{"compound": "cuprite Cu2O", "method": "PBEsol", "conduction-band effective mass [m₀]": 0.95, "experimental value": "electron mass = 0.99 m_e"}
{"compound": "PtGe", "space_group": "P63mc, #186", "method": "optB88-vdW", "average volume per atom [Å³ per atom]": 19, "experimental value": "PtGe (Pnma): volume = 16.08 Å³/atom (diffraction)"}
{"compound": "rock salt MgSe", "space_group": "Fm-3m, #225", "system": "strained +3.6% in shear between [110] and [001]", "method": "PBEsol", "softest optical mode frequency at q = 0 (negative if unstable) [1/cm]": 188.7, "direction-averaged optical dielectric constant": 6.720, "orientationally averaged refractive index in the long-wavelength limit": 2.592, "experimental value": "unstrained MgSe (rock salt, Fm-3m): electronic permittivity = 5.9, refractive index = 2.44 (at 589 nm)"}
{"compound": "TaAl", "space_group": "P4/mmm, #123", "method": "PET-OMat-S (machine-learned potential)", "average volume per atom [Å³ per atom]": 17}
{"compound": "ZnO", "space_group": "F-43m, #216", "system": "(001) plane strained biaxially by +2.4%, remaining dimensions unchanged", "method": "PBE+D3", "energy difference ΔE with respect to the unstrained lattice [meV/atom]": 10.84, "mean biaxial stress (tension positive) [GPa]": 5.640}
{"compound": "β-LiAl", "space_group": "Fd-3m", "system": "-3% uniaxial strain along [111]", "method": "PBE", "D(E) averaged from about 0.2 eV below to about 0.2 eV above EF [states/eV per atom]": 0.171, "average band velocity magnitude at EF [10⁵ m/s]": 5.667}
{"compound": "ZrNb3C4", "space_group": "Pmmm, #47", "method": "r²SCAN", "D(E) averaged from about 0.2 eV below to about 0.2 eV above EF [states/eV per atom]": 0.344}
{"compound": "NaCl-type BaS", "system": "biaxial ε∥ = -0.75%, (111) plane", "method": "PBE0", "calculated Eg [eV]": 3.9, "experimental value": "unstrained BaS (rock salt, Fm-3m): band gap = 3.8 eV (indirect)"}
{"compound": "B2PSb", "space_group": "P-4m2, #115", "system": "pressurized to 8 GPa", "method": "LDA", "remark": "doubtful", "conduction-band effective mass [m₀]": 0.31}
{"compound": "alpha-Ti", "method": "PBE", "D(E) averaged from about 0.2 eV below to about 0.2 eV above EF [states/eV per atom]": 1.091, "average band velocity magnitude at EF [10⁵ m/s]": 2.718}
{"compound": "AlB2-type NbB2", "system": "pressurized to 4 GPa", "method": "r²SCAN", "calculated Eg [eV]": 0.0, "experimental value": "NbB2 (P6/mmm) at ambient pressure: band gap = 0 eV (a metal, no gap)"}
{"compound": "GeSiC2", "space_group": "P-4m2, #115", "system": "[001] axis strained uniaxially by +0.5%", "method": "revPBE+D3(BJ)", "calculated minimum direct band gap [eV]": 1.974}